Computed values

PrPtSn [Pnma]
functional: r²SCAN
bulk resistivity at room temperature: 54.0 micro-ohm cm

NiAs-type SnPt [#194]
functional: PBEsol with spin–orbit coupling
bulk resistivity at room temperature: 8.7 micro-ohm cm

TbHg [Pm-3m]
functional: r²SCAN
bulk resistivity at room temperature: 44.0 micro-ohm cm

Ga3Mg4La [#123]
functional: r²SCAN
bulk resistivity at room temperature: 15.0 micro-ohm cm

Ir2Si [#62]
functional: r²SCAN
bulk resistivity at room temperature: 46.0 micro-ohm cm

Pt3Ni4 [#71]
functional: PBEsol
bulk resistivity at room temperature: 4.5 micro-ohm cm

rock-salt BiTm
functional: r²SCAN
bulk resistivity at room temperature: 26.0 micro-ohm cm

ordered Hf0.125Ti0.875N [#225]
functional: PBEsol with spin–orbit coupling
bulk resistivity at room temperature: 18.0 micro-ohm cm

NiAs-type PtSb [#194]
functional: r²SCAN
bulk resistivity at room temperature: 18.0 micro-ohm cm

AlLuSi [#63]
functional: r²SCAN
bulk resistivity at room temperature: 14.0 micro-ohm cm

InCu2La2 [#127]
functional: r²SCAN
bulk resistivity at room temperature: 78.0 micro-ohm cm

Heusler ScCu2In [Fm-3m]
functional: r²SCAN
bulk resistivity at room temperature: 14.0 micro-ohm cm

InPtY [#189]
functional: PBEsol with spin–orbit coupling
bulk resistivity at room temperature: 49.0 micro-ohm cm

Au2Nb3 [#139]
functional: r²SCAN
bulk resistivity at room temperature: 29.0 micro-ohm cm

B2 AuMg [#221]
functional: PBEsol with spin–orbit coupling
bulk resistivity at room temperature: 7.0 micro-ohm cm

half-Heusler BiAuCa
functional: r²SCAN
bulk resistivity at room temperature: 37.0 micro-ohm cm

In2PtCa [#63]
functional: PBEsol with spin–orbit coupling
bulk resistivity at room temperature: 16.0 micro-ohm cm
experimental value: resistivity = 20 μΩ cm (295 K)

Fe3MnB4 [#25]
functional: PBEsol
bulk resistivity at room temperature: 36.0 micro-ohm cm

Ta2Si [#140]
functional: r²SCAN
bulk resistivity at room temperature: 36.0 micro-ohm cm
experimental value: resistivity = 124 μΩ cm (C16)

ordered Hf0.2Zr0.8C [#139]
functional: PBEsol with spin–orbit coupling
bulk resistivity at room temperature: 18.0 micro-ohm cm

SnPtSi [#166]
functional: PBEsol with spin–orbit coupling
bulk resistivity at room temperature: 19.0 micro-ohm cm

Pd2Ca2Ge [#43]
functional: r²SCAN
bulk resistivity at room temperature: 74.0 micro-ohm cm

Fe2C [#58]
functional: PBEsol
bulk resistivity at room temperature: 22.0 micro-ohm cm

Zr2Si [#140]
functional: r²SCAN
bulk resistivity at room temperature: 20.0 micro-ohm cm
experimental value: resistivity = 49.4 μΩ cm (tetragonal)

Heusler SnPd2Sc
functional: PBEsol with spin–orbit coupling
bulk resistivity at room temperature: 54.0 micro-ohm cm
experimental value: resistivity = 86.38 μΩ cm (polycrystal, 300 K, ac van der Pauw four-probe)

RhMoTa2 [#225]
functional: PBEsol with spin–orbit coupling
bulk resistivity at room temperature: 35.0 micro-ohm cm

Pd2AgBi [Fm-3m]
functional: r²SCAN
bulk resistivity at room temperature: 23.0 micro-ohm cm

Sn3Zr5N [#193]
functional: PBEsol with spin–orbit coupling
bulk resistivity at room temperature: 69.0 micro-ohm cm

Cr2TiTe4 [C2/m]
functional: PBEsol
bulk resistivity at room temperature: 100.0 micro-ohm cm

Zn9Mg2Ca [#166]
functional: r²SCAN
bulk resistivity at room temperature: 15.0 micro-ohm cm

MoB-type WB
functional: PBEsol with spin–orbit coupling
bulk resistivity at room temperature: 17.0 micro-ohm cm
experimental value: WB (β, orthorhombic Bf CrB-type, Cmcm): resistivity = 25 μΩ cm

Pd5Y3 [#63]
functional: r²SCAN
bulk resistivity at room temperature: 22.0 micro-ohm cm